Computed values

crystal  symmetry  case  functional  remark  highest-frequency Γ mode without LO–TO splitting [1/cm]  expt.
ilmenite NiTiO3  R-3  -1% uniaxial strain along [0001]  rigid-ion Morse (force field)  not the ground state; without LO-TO splitting  810  unstrained NiTiO3 (R-3): highest zone-centre phonon 705 cm⁻¹ (powder, Raman spectroscopy)
SrGeBr6  Fm-3m  -  HISS  without LO-TO splitting  214  -
MoV2B6  P6/mmm  -  GGA-PBEsol  without LO-TO splitting  994  -
InAl3As4  R3m  -  GGA-PBEsol  without LO-TO splitting  372  -
ordered Ba0.5Sr0.5SbO2Cl  Amm2, orthorhombic  -  GGA-PBEsol  without LO-TO splitting  583  -
Ag3AuS2  R32, rhombohedral  -  r²SCAN  without LO-TO splitting  341  -
Ti4Ni4In2BiSb  I-4, tetragonal  -  HSEsol  without LO-TO splitting  275  -
SbTaO4  Cmc21, orthorhombic  -  r²SCAN  without LO-TO splitting  909  -
Co2IrSi3  P4/mmm  -  HSE  without LO-TO splitting  481  -
MnAl5  P-62m  +0.5% biaxial strain in the (0001) plane  vdW-DF3-opt1  without LO-TO splitting  413  -
Na2LaScSeS3  Pm  -1% biaxial strain in the (010) plane  r²SCAN  without LO-TO splitting  285  -
BiSAt  P21/m, monoclinic  uniaxial strain ε = +1.5% along [100]  r2SCAN+D3(BJ)  without LO-TO splitting  251  -